Computed values

crystal  space group  system  method  calculated bandgap [eV]  experimental value
cubic TiIrAgCu  F-43m  -  HSE06  0.00  -
tetragonal BeZn4S5  I-4m2  -  HISS  4.32  -
rhombohedral PbHgSe2  R3m  -  DD-r2SCANH  1.14  -
hexagonal In2GaAlO6  P-6m2  +2.4% (0001) biaxial strain  HSE06  3.30  -
trigonal NbWS3Se  P3m1  -  v2-sregTM  0.00  -
trigonal Ge2Si  P3m1  -0.75% (0001) biaxial strain  QSGW  0.99  -
2H-tungsten(IV) telluride  -  +1.6% (0001) biaxial strain  CAM-B3LYP  3.32  WTe2 (1T' monolayer, Pmn21): band gap 0.06 eV (monolayer, film, ARPES)
alpha-O  C2/m  at 3 GPa  HSE06+D3  3.57  -
tetragonal ZrMo3Ge2  I4mm  -  HSE06  0.00  -
tetragonal InYSn2  P4/mmm  -  vdW-DF  0.00  -
rhombohedral ordered Cd0.4Zn0.6O  R-3m  in the unit cell of Mg2Zn3O5  HSE06  2.21  Cd0.4Zn0.6O (alloy, wurtzite, P63mc): optical gap 2.95 eV (direct, electrodeposited polycrystalline film, optical transmission)
trigonal WTaN2  P3m1  in the unit cell of WMoN2  r2SCAN  0.00  -